Calculated properties

r²SCAN+U run on Ca5Fe5Mn3O24Sr3 (space group No. 1) finished: theoretical band gap = 0.00 eV
HSE06 run on As2BaGaLi (space group No. 12) finished: theoretical band gap = 0.83 eV
HSE06 run on FeO5Rb6Zn (space group No. 8) finished: theoretical band gap = 2.23 eV
HSE06 run on Zn3AsBr3 (space group Pm) finished: theoretical band gap = 2.16 eV
HSE06 run on ZnIrAsO6 (space group P-31c) finished: theoretical band gap = 0.21 eV
GW (G0W0 from HSE06) run on FeSi-type GeRu finished: theoretical band gap = 0.45 eV; vs expt.: band gap 0.15 eV (B20 cubic, ceramic, electrical resistivity)
GW (G0W0 from r²SCAN) run on B2MgO6Sn (space group No. 148) finished: theoretical band gap = 7.03 eV
r²SCAN+rVV10 run on Dy2K2PaS6 (space group No. 12) (remark: 4f levels left out) finished: theoretical band gap = 0.64 eV
r2SCAN run on Ac2N7P3 (space group No. 15) finished: theoretical band gap = 3.45 eV
r²SCAN+rVV10 run on Ag2CuRbTe2 (space group No. 12) finished: theoretical band gap = 0.68 eV
r²SCAN+rVV10 run on CrTe8Ti3 (space group No. 166) finished: theoretical band gap = 0.00 eV
HSE06 run on Pd3Pt (space group Cmmm) finished: theoretical band gap = 0.00 eV
HSE06 run on Mn4O24P7 (space group No. 2) finished: theoretical band gap = 2.14 eV
r²SCAN+rVV10 run on RbPbNbS4 (space group P21/m) finished: theoretical band gap = 2.39 eV
r2SCAN run on NpO8PuSc2 (space group No. 65) finished: theoretical band gap = 0.97 eV
HSE06 run on O12ScSr4V3 (space group No. 139) finished: theoretical band gap = 1.55 eV